Computed values

Formula  Symmetry  Theory  Optical refractive index  Birefringence Δn  measured
RuSbAs  Pmn2₁, orthorhombic  r²SCAN, of the electrons alone, at long wavelengths  4.608  0.754  -
zircon-type YAsO₄  -  r²SCAN, of the electrons alone, at long wavelengths  1.828  0.117  -
Na₅CuO₂Te  P4/mmm, tetragonal  PBEsol, of the electrons alone  1.991  0.008  -
SrBi2Al2O7  C2/m  r²SCAN, of the electrons alone, at long wavelengths  2.208  0.165  -
RbLiTiO₃  Cmcm, orthorhombic  PBEsol, of the electrons alone, at long wavelengths  1.928  0.235  -
Na2Be(CO3)2  C2  r²SCAN, of the electrons alone, at long wavelengths  1.487  0.080  -
MgZrF6  Fm-3m  r²SCAN, of the electrons alone, at long wavelengths  1.399  0.000  -
NaLi₃SiO₄  I4₁/a, tetragonal  r²SCAN, of the electrons alone, at long wavelengths  1.581  0.008  -
orthorhombic CaHfO₃  Pnma, orthorhombic  r²SCAN, of the electrons alone, at long wavelengths  2.021  0.017  -
KLi₃(NO₃)₄  R32, rhombohedral  r²SCAN, of the electrons alone, at long wavelengths  1.547  0.219  -
Na₂HfF₆  C2/c, monoclinic  r²SCAN, of the electrons alone, at long wavelengths  1.473  0.035  -
Cs₄KLiGa₂F₁₂  R-3m, rhombohedral  r²SCAN, of the electrons alone, at long wavelengths  1.482  0.007  -
gamma-Ge₃N₄  -  r²SCAN, of the electrons alone, at long wavelengths  2.512  0.000  refractive index 2.4 (Brillouin scattering combined with laser ultrasonics)
TiGeO₄  P2/c, monoclinic  r²SCAN, of the electrons alone, at long wavelengths  2.345  0.122  -
AgSbP2Se6  R-3  r²SCAN, of the electrons alone, at long wavelengths  2.945  0.917  -
K₂(IO₃)(NO₃)  R3, rhombohedral  r²SCAN, of the electrons alone, at long wavelengths  1.557  0.174  -